Calculated properties

Compound  Symmetry  System  Method  Work function [eV]  measured
Al1 Cu1 In1  -  (110)-oriented film, approximately 9 Å thick  r2SCAN+D3(BJ)  4.53  -
ordered Hf0.5Zr0.5C  P4/mmm  (110) face, 7.0 Å thin film  DFT (PBE)  3.83  -
palladium  Fm-3m  (111) face, 4.5 Å thin film  DFT-LDA  5.66  work function = 5.67 eV ((111) face, from a review of measurements)
monoclinic cobalt monogermanide  -  (100) face, 5.8 Å thin film  DFT (PBE)  4.43  -
As2 Co1 K1 Mn1  I-4m2  (100) face, 5.7 Å thin film  DFT (PBEsol)  3.34  -
Mo1 Ta1 W1  Fmm2  (010) face, 6.9 Å thin film  DFT (PBE)  4.76  -
FeSi-type ZrSb  -  (001) face, 8.4 Å thin film  DFT (PBEsol)  3.98  -
molybdenum  Im-3m  (110) face, 6.7 Å thin film  r2SCAN meta-GGA  4.70  work function = 4.95 eV ((110) face)
Hf1 Se6 Ta1 Zr1  -  neutral Se monovacancy (next to 2 Ta and 1 Zr) in a sheet, cell size N_atoms = 27  DFT (PBE)  4.86  -
Hf1 Se4 Sn1  P2/m  atomically thin sheet, 1L nanosheet  DFT (PBE)  5.95  -
Nb2C  P-3m1  (11-20) surface, 4.7 Å film  DFT (PBE)  3.40  -
ordered NbAs0.5P0.5  Imm2  (010) face, 8.5 Å thin film  WC  4.69  -